First-principles data

According to MACE-MPA-0 (machine-learned potential), Ti3Co3Ge2Si (space group P-62m) has a lowest optical phonon at the zone centre (negative if imaginary) of 80.92 cm⁻¹.
At the r2SCAN level, Sr2CoB6O12 (space group R-3) shows a net magnetic moment of 0.1 μB per atom.
According to SevenNet-l3i5 (machine-learned potential), Ni2CsSe2 (space group I4/mmm) (remark: doubtful: it relaxed to a cell whose proportions differ from the given one's by over 8%) has a volume of 23 Å³ per atom.
At the PBE0@PBE level, PbCaZrSnO6 (space group F-43m) shows a theoretical smallest direct gap of 5.404 eV.
According to PBEsol+D3(BJ), Au3CuSn4 (space group C2/m) (+2% biaxial strain in the (001) plane) has a density of states within about 0.2 eV of the Fermi level of 0.345 states/eV per atom.
According to r2SCAN, anatase TiO2 (space group I41/amd) has a formation energy of -3.3 eV per atom. Experiment gives it a formation enthalpy of -938.7 kJ/mol (298 K, NIST-JANAF thermochemical tables).
At the LDA level, Si4C3Ge (space group P-43m) shows a formation energy of 0.2 eV per atom.
According to PBE, Ge2SnZrO6 (space group Fm-3m) has a volume of 14 Å³ per atom.
According to TPSS, B35 FeGe (spin-unpolarized) (remark: doubtful) has a density of states within about 0.4 eV of the Fermi level of 1.531 states/eV per atom.
At the PBEsol level, Ti2W5 (space group Fmmm) ([100] axis strained uniaxially by +1%) shows a lattice constant a of 3.178 Å, a lattice constant b of 4.474 Å, a lattice constant c of 31.01 Å, a density of 15.29 g/cm³, a mean distance to the nearest neighbour of 2.719 Å and a shortest distance from W to its first shell of neighbours of 2.708 Å.
At the r2SCAN level, BaTiO3 (space group Pm-3m) (lattice parameters set to PbTiO3 values) shows a mean electron effective mass of 0.60 electron masses. Measurements on unstrained BaTiO3 (P4mm) find an electron mass of 6.5 m_e.
According to PET-OMat-S+D3(BJ) (machine-learned potential), Bi3Sb5 (space group R3m) has a volume of 32 Å³ per atom.
According to PBEsol, RbLiSr2Cl6 (space group P4/mmm) (pressure: 3 GPa) has a theoretical smallest direct gap of 4.244 eV.
At the PBEsol level, TiMo2Ni9 (space group R3m) ([0001] axis strained uniaxially by -1%) shows a volume of 11 Å³ per atom.
According to PBE, CdPbS2 (space group P4/mmm) (lattice parameters set to MgPbS2 values) has a density of states within about 0.2 eV of the Fermi level of 0.131 states/eV per atom.
At the PBEsol level, Fe2CoMn (space group P4/mmm) shows a density of 8.650 g/cm³, a mean distance to the nearest neighbour of 2.412 Å, a lattice constant a of 2.770 Å, a lattice constant c of 5.642 Å and a mean distance from the Mn site to its 14 nearest neighbours of 2.571 Å.